Computed values

DD-PBE0 gives beta-tellurium(VI) oxide (under uniaxial strain of +1.6% in the [0001] direction) a calculated energy band gap of 3.0 eV. Experiment gives unstrained TeO3 (VF3-type rhombohedral (phase I, beta-TeO3), R-3c) a band gap of 3.25 eV (powder).
HSE06 gives HfCoNiSi2 (I-4m2, tetragonal) a calculated energy band gap of 0.0 eV.
HSE06 predicts that Pb4Se2STe (Cm) has a calculated energy band gap of 0.9 eV.
r2SCAN-L gives Cu2ZnSnSeTe3 (Cm) (+3% biaxial strain in the (001) plane, other dimensions held) a calculated energy band gap of 0.0 eV.
HSE06 predicts that Cd2OTe (I-42d, tetragonal) (+3% (001) biaxial strain, out-of-plane dimension fixed) (remark: doubtful) has a calculated energy band gap of 0.3 eV.
HSE06 predicts that PtZnSi4N4 (P42/mcm, tetragonal) has a calculated energy band gap of 2.5 eV.
HSE12s predicts that CaIr2SiGe (I4mm, tetragonal) has a calculated energy band gap of 0.0 eV.
HSE06+D3(BJ) predicts that 4H-stannic sulfide (P63mc, hexagonal) has a calculated energy band gap of 2.2 eV. When it is measured, the band gap is 2.22 eV (4-layer polytype, optical absorption).
HISS+SOC predicts that Zn4STe3 (Pmm2, orthorhombic) has a calculated energy band gap of 2.0 eV.
r2SCAN predicts that InGa2AlP3Sb (Cm, monoclinic) has a calculated energy band gap of 0.7 eV.
r2SCAN predicts that γ′-tetrairon mononitride (Pm-3m, cubic) has a calculated energy band gap of 0.0 eV.
OFR2 gives HfRhCo4 (F-43m, cubic) (lattice parameters set to NbRhCo4 values) a calculated energy band gap of 0.0 eV.
rMS-RPBEl gives Sr2PtO4 (Cmmm, orthorhombic) (lattice parameters set to Ca2PtO4 values) a calculated energy band gap of 1.1 eV.
HSE06 predicts that LaYTl2Te3S (Pm) has a calculated energy band gap of 1.6 eV.
mBEEF gives h-BN (P63/mmc) a calculated energy band gap of 5.0 eV. Experiment gives BN (P63/mmc) a band gap of 5.9 eV (h-BN, approximate).
HSE06 gives AuAsO4 (I-4, tetragonal) a calculated energy band gap of 3.7 eV.